{"compound": "monoclinic Ir2NiCu5 intermetallic", "space_group": "C2/m, monoclinic", "method": "PET-OMat-S (machine-learned potential)", "volume [Å³/atom]": 13}
{"compound": "Ca4ZnTe5", "space_group": "R-3m", "method": "PBEsol", "volume [Å³/atom]": 30}
{"compound": "monoclinic IrRh5Al8 intermetallic", "space_group": "P2/m, monoclinic", "system": "-0.75% biaxial strain in the (001) plane", "method": "PET-OMat-S (machine-learned potential)", "volume [Å³/atom]": 15}
{"compound": "monoclinic C6H4BCl3N2S", "space_group": "C2/m, monoclinic", "method": "HSE06+D3(BJ)", "calculated band gap [eV]": 2.9}
{"compound": "B2 NiTi", "space_group": "Pm-3m", "system": "at 16 GPa", "method": "PET-MAD-S 1.6 (machine-learned potential)", "volume [Å³/atom]": 12, "measured": "NiTi (P21/m) at ambient pressure: volume = 13.68 Å³/atom (diffraction)"}
{"compound": "tetragonal strontium indium oxide Sr3In2O6", "space_group": "I4/mmm, tetragonal", "system": "+1.5% biaxial strain in the (001) plane", "method": "r2SCAN", "strain normal to the (001) plane [%]": -0.979}
{"compound": "orthorhombic Al4B3Sb7", "space_group": "Imm2, orthorhombic", "method": "r2SCAN", "bulk modulus [GPa]": 69}
{"compound": "Pb2AgCuS2F2", "space_group": "P-4m2", "method": "rSCAN", "remark": "doubtful: it includes the strain energy of another functional's geometry", "formation energy [eV/atom]": -1.1}
{"compound": "tetragonal MnCo3Pt2Ni2 intermetallic", "space_group": "P-4m2, tetragonal", "method": "PBEsol", "density of states within about 0.2 eV of the Fermi level [states/eV per atom]": 1.078, "spin polarisation near the Fermi level [%]": -24.29, "largest spin moment on one atom [μB]": 3.275, "magnetocrystalline anisotropy (positive for an easy axis) [meV/atom]": -0.090, "magnetocrystalline anisotropy per volume (positive for an easy axis) [MJ/m³]": -1.208, "orbital moment of the most magnetic element [μB]": 0.034}
{"compound": "orthorhombic Mn3NP", "space_group": "Cmcm, orthorhombic", "system": "spins alternating (100) planes", "method": "HSE06", "magnetic moment [μB/atom]": 0.0}
{"compound": "orthorhombic W5Co intermetallic", "space_group": "Cmmm, orthorhombic", "system": "-1.5% uniaxial strain along [100]", "method": "EAM (force field)", "energy relative to the unstrained cell [meV/atom]": 3.769, "uniaxial stress, positive in tension [GPa]": -5.215}
{"compound": "cubic Mn7Fe intermetallic", "space_group": "Fm-3m, cubic", "method": "MACE-MPA-0 (machine-learned potential)", "formation energy [eV/atom]": 0.0}
{"compound": "trigonal sodium scandium tungsten oxide NaScW2O8", "space_group": "P-3m1, trigonal", "method": "PBEsol", "static dielectric constant": 10}
{"compound": "YAl3N4", "space_group": "R3m", "method": "r2SCAN", "volume [Å³/atom]": 12}
{"compound": "Te", "space_group": "P3121", "system": "+2.4% uniaxial strain along [0001]", "method": "PBEsol+D3", "remark": "doubtful: it relaxed to a cell whose proportions differ from the given one's by over 8%", "energy relative to the unstrained cell [meV/atom]": 3.513, "uniaxial stress, positive in tension [GPa]": 1.594}
{"compound": "rutile nickel fluoride", "method": "r2SCAN", "calculated smallest direct gap [eV]": 3.046, "measured": "band gap = 9.0 eV"}
{"compound": "trigonal sodium lithium zinc telluride NaLiZnTe2", "space_group": "P3m1, trigonal", "system": "-1.5% biaxial strain in the (0001) plane", "method": "HSE06", "electron effective mass [m_e]": 0.15}
{"compound": "Pd4InSn2Sb", "space_group": "Pmm2", "method": "HSE06", "elastic Debye temperature [K]": 217.5}
{"compound": "Cr2TaNbC4", "space_group": "P2/m", "method": "LDA", "density of states within about 0.4 eV of the Fermi level [states/eV per atom]": 0.669, "spin polarisation near the Fermi level [%]": 33.67, "largest spin moment on one atom [μB]": 1.543}
{"compound": "NbAs", "space_group": "Cmcm", "method": "r2SCAN+SOC", "density of states within about 0.4 eV of the Fermi level [states/eV per atom]": 0.482}
{"compound": "monoclinic ZnAgPS2O2", "space_group": "C2, monoclinic", "method": "evGW0@r2SCAN", "calculated band gap [eV]": 3.8}
{"compound": "carbon dioxide phase I", "system": "at 1 GPa", "method": "r2SCAN+D3(BJ)", "remark": "doubtful", "hole mass (harmonic mean over directions) [m_e]": 3.826}
{"compound": "KCaTa2O6", "space_group": "Fm-3m", "method": "PBEsol", "bulk modulus [GPa]": 205}
{"compound": "trigonal Zn3Mg3SeTe5", "space_group": "P3m1, trigonal", "method": "PET-MAD-S 1.6 (machine-learned potential)", "shear modulus (Hill average) [GPa]": 17.56, "Young's modulus (Hill average) [GPa]": 46.06, "elastic constant C11 [GPa]": 65.59, "elastic constant C12 [GPa]": 29.17, "elastic constant C13 [GPa]": 24.03, "elastic constant C33 [GPa]": 81.05}
{"compound": "GdNi2P2", "space_group": "I4/mmm", "system": "-0.8% uniaxial strain along [100]", "method": "PBEsol", "volume [Å³/atom]": 14}
{"compound": "rhombohedral B5P2AsSb2", "space_group": "R3m, rhombohedral", "method": "PET-OMat-S (machine-learned potential)", "volume [Å³/atom]": 15}
{"compound": "monoclinic TiCs2F2I4", "space_group": "C2/m, monoclinic", "method": "PBEsol", "formation energy [eV/atom]": -2.0}
{"compound": "rhombohedral Sn4Ge5Si5", "space_group": "R3m, rhombohedral", "system": "+2% biaxial strain in the (0001) plane", "method": "r2SCAN", "lattice constant a [Å]": 4.225, "lattice constant c [Å]": 70.45, "density [g/cm³]": 4.475, "mean distance to the nearest neighbour [Å]": 2.515, "shortest distance from Ge to its first shell of neighbours [Å]": 2.405, "longest distance from Ge to its first shell of neighbours [Å]": 2.653}
{"compound": "TiPt2S3Se3", "space_group": "R3", "system": "on the lattice of TiSn2S3Se3", "method": "PBEsol+DMFT", "largest lasting moment of a d shell in the paramagnet [μB]": 0.062, "largest instantaneous moment of a d shell [μB]": 1.426}
{"compound": "trigonal LiLaPt2Al2 intermetallic", "space_group": "P-3m1, trigonal", "method": "LAK", "remark": "doubtful: it includes the strain energy of another functional's geometry", "formation energy [eV/atom]": -1.1}
{"compound": "monoclinic lithium yttrium ruthenium oxide LiY2RuO6", "space_group": "C2/m, monoclinic", "method": "r2SCAN", "magnetic moment [μB/atom]": 0.3}
{"compound": "orthorhombic SnBrI", "space_group": "Pnma, orthorhombic", "system": "+1.5% biaxial strain in the (001) plane, other dimensions held", "method": "LDA", "hole mass (harmonic mean over directions) [m_e]": 0.598}